formula & space group & case & theory & remark & result & measured \\
\hline
Ag$_2$O & Imma & - & PBEsol & - & volume 16 Å3/atom & Ag2O (Pn-3m): volume = 17.98 Å³/atom (diffraction) \\
TiMo3N4 & P2/m & - & r²SCAN & - & E$_f$ -0.8 eV per atom & - \\
BaTiS$_4$ & C2/c & +2% biaxial strain in the (100) plane & r²SCAN & doubtful & hole effective mass (harmonic mean over directions) 1.144 m_0 & - \\
LiAuH2S2 & Pm & at 6 GPa & PBEsol & - & ρ 5.834 g/cm^3; ⟨d$_{NN}$⟩ 1.741 Å; shortest bond length from Li to its first coordination sphere 2.515 Å; longest Li bond length in the first coordination shell 2.849 Å; ΔV/V$_0$ -17.94 % & - \\
LiSbS$_2$ & Pnma & - & evGW@r2SCAN & - & theoretical minimum direct band gap 2.900 eV; median optical transition energy E$_{med}$ 5.627 eV & - \\
In5BAs6 & Pm & -1% biaxial strain in the (001) plane & r²SCAN & - & energy relative to the unstrained structure 2.149 meV per atom; mean in-plane stress σ$_∥$ (positive = tensile) -1.309 GPa & - \\
In$_5$MnPt$_6$ & Immm & - & SevenNet-0 (machine-learned potential) & doubtful: it relaxed to a cell whose proportions differ from the given one's by over 8% & compression modulus 151 GPa & - \\
Sb2O3 & P21/m & at 2 GPa & r2SCAN+D3(BJ) & - & theoretical band gap 3.0 eV & Sb2O3 (senarmontite, Fd-3m) at ambient pressure: band gap = 4.2 eV \\
NaAgGaAlO4 & I-4 & I-4 order with 33% unlike pairs & PBEsol & - & volume 13 Å3/atom & - \\
Ti$_4$CuNi & P4/mmm & - & r²SCAN & - & lattice parameter a 2.962 Å; unit-cell parameter c 10.14 Å; ρ 5.852 g/cm^3; ⟨d$_{NN}$⟩ 2.645 Å; shortest bond length from Ni to its first coordination sphere 2.599 Å; longest Ni bond length in the first coordination shell 2.599 Å & - \\
TaTiS$_2$Se$_2$ & - & nanosheet & PBEsol & doubtful & magnetization M 0.1 μB/atom & - \\
NiAuIn$_3$ & P2/m & - & r²SCAN & - & volume 20 Å3/atom & - \\